DFT results

According to vdW-DF2, IrNi (No. 221) has a mean atomic volume of 14 Å³ per atom.
At the r2SCAN meta-GGA level, CaSc2Cu3 (No. 123) shows a minimum optical phonon frequency ω_min at the Γ point (imaginary modes negative) of 78.51 cm^-1.
According to HSE06 hybrid DFT, V2Nb2MoWP6 (No. 146) has a heat of formation of -0.9 eV atom⁻¹.
According to SevenNet-l3i5 (machine-learned potential), V3ReW2P6 (P-31m) has a mean atomic volume of 14 Å³ per atom.
According to RS-DDH, hydrogen (No. 205) (at p = 4 GPa) has a calculated min. direct gap of 14.12 eV. When H2 (solid, P63/mmc) at ambient pressure is measured, the band gap is 15.0 eV (solid molecular hydrogen).
At the vdW-DF3-opt1 level, BaSrAs2 (P-6m2) shows a heat of formation of -1.1 eV atom⁻¹.
At the GGA-PBEsol level, Mg2LiInS4 (No. 121) shows a single-crystal elastic constant C13 of 42.21 GPa, a single-crystal elastic constant C33 of 62.12 GPa, a single-crystal elastic constant C44 of 26.39 GPa, a Poisson's ratio (Hill) of 0.340, a polycrystalline longitudinal sound velocity of 5.048 km/s and a polycrystalline shear wave velocity of 2.486 km/s.
At the GGA-PBEsol level, gallium(III) nitride (under biaxial strain of +3% in the (11-20) plane, other dimensions fixed) shows a minimum optical phonon frequency ω_min at the Γ point (imaginary modes negative) of 136.7 cm^-1, a ⟨ε∞⟩ of 6.322 and a directionally averaged long-wavelength refractive index of 2.514. When unstrained GaN (P63mc) is measured, the electronic permittivity is 5.3 and the refractive index is 2.33.
According to MACE-MPA-0 (machine-learned potential), Ta4AlC2As (P-6m2) (remark: without LO-TO splitting) has a highest-frequency Γ mode without LO–TO splitting of 544 cm^-1.
At the r2SCAN meta-GGA level, Pd3Zn (No. 221) (-0.75% (001) biaxial strain) shows a calculated energy band gap of 0.0 eV.
According to r2SCAN meta-GGA, palmierite-type barium orthovanadate (uniaxially strained by +1.5% along [1-100], zero transverse strain) has an avg. NN distance rNN of 1.931 Å, a shortest Ba–X distance (X in the first shell) of 2.615 Å and a maximum distance from Ba to its first-shell neighbors of 2.996 Å.
According to HISS, Nb2Mn3Sn (No. 166) (same cell size and shape as Nb2Mn3Ge) has a near-Fermi-level density of states (DOS, window half-width ≈ 0.2 eV) of 0.391 states/eV per atom, a spin polarization near the Fermi level of -14.35 % and a maximum atom-resolved spin moment of 4.149 μ_B.
At the PET-OMat-S (machine-learned potential) level, FeAu5 (No. 65) (same cell size and shape as PdAu5) (remark: without LO-TO splitting) shows a highest-frequency Γ mode without LO–TO splitting of 145 cm^-1.
According to B3PW91, FeSi-type RuGe (remark: doubtful) has a calculated min. direct gap of 1.105 eV. Experimentally, RuGe (P213) has a band gap of 0.15 eV (B20 cubic, ceramic, electrical resistivity).
According to BLYP, MgCdZn3Se5 (No. 160) has a heat of formation of -0.9 eV atom⁻¹.
According to HSE06 hybrid DFT, Li2Ca2BrCl5 (P1) has a calculated energy band gap of 6.6 eV.
At the HSE06 hybrid DFT level, Cs2MgGeCl6 (No. 225) shows a minimum optical phonon frequency ω_min at the Γ point (imaginary modes negative) of 50.38 cm^-1.
According to TM, AlScIn2N4 (No. 65) has a calculated min. direct gap of 1.151 eV.
According to r2SCAN+rVV10, Sc6LiCd2Ga3 (Immm) has a calculated energy band gap of 0.0 eV.
According to HSE06 hybrid DFT, CsRb2NbSe3Te (No. 8) (under uniaxial strain of +1% in the [010] direction) has a mean atomic volume of 41 Å³ per atom.
According to r2SCAN meta-GGA, MgLa3O (No. 221) has a minimum optical phonon frequency ω_min at the Γ point (imaginary modes negative) of 75.54 cm^-1.
At the HSE06 hybrid DFT level, Sc2SbS (R-3m) shows a mean atomic volume of 21 Å³ per atom.
According to SOGGA, Ir2Rh2Cu (No. 8) has a mean atomic volume of 13 Å³ per atom.
At the r2SCAN-L level, Ti2PdAl3 (No. 166) shows a mean atomic volume of 16 Å³ per atom.
According to r2SCAN meta-GGA, CaYCuAl (No. 216) has a density ρ of 3.943 g/cc, an avg. NN distance rNN of 3.108 Å, a unit cell dimension a of 7.178 Å and a mean Al-site bond distance (CN = 8) of 3.108 Å.
According to r2SCAN meta-GGA, BaZn2 (P6/mmm) has a mean atomic volume of 28 Å³ per atom.
At the GGA-PBEsol level, LiAgB2S4 (No. 82) shows a polycrystalline longitudinal sound velocity of 6.168 km/s, a polycrystalline shear wave velocity of 3.197 km/s and a θD^el of 430.8 K.
According to PET-OMAD-S (machine-learned potential), HfAu2 (No. 139) has a bulk modulus of 164 GPa.
At the GGA-PBEsol level, beta-beryllia (+1% (110) biaxial strain) shows a mean atomic volume of 7 Å³ per atom. Measurements on unstrained BeO (P42/mnm) find a volume of 6.97 Å³/atom (diffraction).
According to r2SCAN meta-GGA, In3AlP3As (No. 38) has a mean atomic volume of 25 Å³ per atom.
According to r2SCAN meta-GGA, Hf2PdCu3 (No. 99) has a heat of formation of -0.3 eV atom⁻¹.
At the optB86b-vdW level, spinel magnesium indium selenide shows a heat of formation of -0.7 eV atom⁻¹.